DFT results

Task: estimate the r2SCAN+D3(BJ)-ATM result for the (010) facet of ordered Mg$_{0.5}$Zn$_{0.5}$Te (space group Pna2$_1$, no. 33) (8.9 Å thin film).
Answer: electron affinity 2.98 eV

Q: What does r2SCAN+SOC give for a neutral Nb vacancy (site 1 of 3) in NbVC (space group P3m1) (36-atom cell)?
A: The density of states within about 0.4 eV of the Fermi level is 0.574 states/eV per atom.

Task: estimate the GGA-PBEsol result for the (111) facet of OsBa$_2$H$_6$ (space group Fm$\bar{3}$m, no. 225) (13.8 Å thin film).
Answer: calculated smallest direct gap 1.757 eV

Task: estimate the HSE06 hybrid DFT result for a substitutional sulfur impurity at the chlorine site in Ag$_3$LiCl$_4$ (space group I$\bar{4}$2m, no. 121) (doped with 6.25% sulfur) (remark: doubtful: the run may have ended in a false, metastable or unconverged electronic or spin state).
Answer: calculated widest gap near the Fermi level 2.490 eV, calculated gap between filled and empty levels 0.000 eV, net spin moment of the cell 0.001 μB and largest spin moment on one atom 0.001 μB

Task: estimate the r2SCAN+rVV10 result for orthorhombic W2TiMoTe8 (space group Pmm2).
Answer: lattice constant a 3.574 Å, lattice constant b 14.03 Å and lattice constant c 6.232 Å

Task: estimate the r2SCAN meta-GGA result for the (11$\bar{2}$0) facet of YLaAsSb (space group R3m, no. 160) (4.3 Å thin film).
Answer: mean distance to the nearest neighbour 2.827 Å, distance between the film's outermost nuclei 2.688 Å and shortest distance between two atoms 2.731 Å

Task: estimate the MS0 result for a substitutional arsenic impurity at the silicon site in tetragonal YSi$_2$ (1 of 20 replaced) (remark: doubtful: it includes the strain energy of another functional's geometry).
Answer: substitution energy -0.23 eV

Task: estimate the GGA-PBEsol result for the (10-11) surface of HfMn6Sn6 (space group P6/mmm) (8.2 Å film).
Answer: density of states within about 0.2 eV of the Fermi level 0.643 states/eV per atom, spin polarisation near the Fermi level 4.87 % and largest spin moment on one atom 2.900 μB

Task: estimate the PET-OMat-S (machine-learned potential) result for Ag2HgSI2 (space group Cmc21).
Answer: volume 32.9 Å³/atom
Experiment gives it a volume of 30.60 Å³/atom (diffraction).

Q: What does r2SCAN meta-GGA give for Zr2RuRh (space group Amm2)?
A: The mean distance from Ru to its 11 nearest neighbours is 2.928 Å.

Task: estimate the mBEEF result for L12 GaFe$_3$.
Answer: density of states within about 0.4 eV of the Fermi level 0.439 states/eV per atom, spin polarisation near the Fermi level -47.98 % and largest spin moment on one atom 2.476 μB
Measurements on GaFe3 (Fm-3m) find an ordered moment of 2.18 μB (for Fe, 298 K, site D).

Task: estimate the HSE06 hybrid DFT result for the (0001) facet of Al$_4$CuIr$_2$ (space group R$\bar{3}$m, no. 166) (13.3 Å thin film).
Answer: calculated band gap 0.00 eV

Task: estimate the DFT-LDA result for the (11-20) surface of Pb4SnS4Te (space group R3m) (6.3 Å film).
Answer: ionization energy 4.77 eV

Q: What does HSE06 hybrid DFT give for L12 YPd3 (space group Pm-3m)?
A: The density of states within about 0.2 eV of the Fermi level is 0.228 states/eV per atom and the mean Fermi velocity is 8.343 10⁵ m/s.

Q: What does PET-OMat-S (machine-learned potential) give for Ga$_2$In$_2$CdZnSe$_4$Te$_4$ (space group C2, no. 5)?
A: The transverse speed of sound in a polycrystal is 1.742 km/s and the elastic Debye temperature is 182.7 K.

Q: What does rev-vdW-DF2 give for a neutral S vacancy (site 6 of 7) in TaW3S7Se (space group Pm) (24-atom cell)?
A: The density of states within about 0.4 eV of the Fermi level is 0.327 states/eV per atom.

Q: What does PET-OMat-S+D3(BJ) (machine-learned potential) give for neutral antisite gallium on the sulfur sublattice in ordered GaSe$_{0.5}$S$_{0.5}$ (space group R3m, no. 160) (28-site supercell, all Δμ = 0 relative to the elemental phases)?
A: The formation energy is 3.12 eV.

Q: What does HSEsol give for the (001) facet of CuNi$_2$ (space group C2/c, no. 15) (4.0 Å thin film) (remark: doubtful: the cells may be in different spin or electronic states, so their differences needn't come from the stated change)?
A: The density of states within about 0.2 eV of the Fermi level is 0.292 states/eV per atom, the spin polarisation near the Fermi level is -17.37 % and the largest spin moment on one atom is 0.977 μB.

Q: What does GGA-PBEsol give for neutral antisite tantalum on the zinc sublattice (next to 6 Zn and 8 Zr) in Zn$_4$TaZr$_5$ (space group P4/mmm, no. 123) (supercell of 40 atoms)?
A: The density of states within about 0.4 eV of the Fermi level is 0.839 states/eV per atom.

Q: What does r2SCAN+rVV10 give for the (110) surface of Cr3Ru (space group P4/mmm) (4.0 Å film) (remark: doubtful: the run may have ended in a false, metastable or unconverged electronic or spin state)?
A: The net magnetic moment is 2.33 μB/atom.

Task: estimate the TPSS result for Zr$_2$HfBa$_3$P$_6$ (space group C2/m, no. 12) (remark: doubtful: it includes the strain energy of another functional's geometry).
Answer: energy of mixing from BaZrP2 and BaHfP2 in the R-3m structure 0.302 meV/atom

Q: What does GGA-PBEsol give for Cd substituting for Mg in half-Heusler MgNiSb (space group F-43m) (1 in 8)?
A: The substitution energy is 0.85 eV.

Q: What does GGA-PBEsol give for Ta2CrS6 (space group C2/m)?
A: The net magnetic moment is 0.28 μB/atom.

Q: What does optB86b-vdW give for the (110) facet of TlHg (space group Pm$\bar{3}$m, no. 221) (13.3 Å thin film)?
A: The density of states within about 0.2 eV of the Fermi level is 0.476 states/eV per atom.